Simulation summary

We ran PBE0@PBE on CdS (space group P63mc) (at 1.5 GPa) and found that its calculated smallest direct gap is 2.681 eV. Experiment gives CdS (cubic, F-43m) at ambient pressure a band gap of 2.48 eV. We ran PBEsol+D3 on CdZnSe2 (space group R3m) and found that its calculated smallest direct gap is 0.823 eV. Experimentally, CdZnSe2 (alloy, F-43m) has a band gap of 2.1 eV (experimental value quoted from Adachi's 2009 compilation). We ran HSE06 on Zn5HgSe6 (space group P3m1) and found that its calculated smallest direct gap is 1.478 eV. When 1T-HfS2 (space group P-3m1) is calculated with PBE0, the calculated smallest direct gap is 3.476 eV. When MgZnO2 (space group P3m1) (-3% uniaxial strain along [0001]) is calculated with HSE06@PBE, the calculated smallest direct gap is 3.530 eV. In experiments on MgZnO2 (alloy, P63mc), the band gap is 4.5 eV (film). We ran HSE06@PBE on InGaAl2O6 (space group R3, no. 146) (+0.8% axial strain in the [0001] direction) and found that its calculated smallest direct gap is 4.684 eV. We ran HSE06 on GaAlN2 (space group P3m1) and found that its calculated smallest direct gap is 4.218 eV. We ran HSE03 on a two-dimensional (2D) nanosheet of WSSe and found that its calculated smallest direct gap is 2.222 eV. We ran PW91 on NaCl-type BaTe and found that its calculated smallest direct gap is 1.977 eV. We ran GW (G0W0 from LDA) on SrTiO3 (space group P4mm) (at 10 GPa) and found that its calculated smallest direct gap is 3.876 eV. When SrTiO3 (Pm-3m) at ambient pressure is measured, the smallest direct gap is 3.85 eV (spectroscopic ellipsometry at room temperature). We ran HSE06@PBE on InAlO3 (space group P6_3/mmc, no. 194) (pressure: 4.5 GPa) and found that its calculated smallest direct gap is 4.522 eV. When a two-dimensional (2D) nanosheet of BiSbSe2Te (ε = +4% along the shortest lattice translation, zero transverse strain) is calculated with PBEsol, the calculated smallest direct gap is 1.002 eV.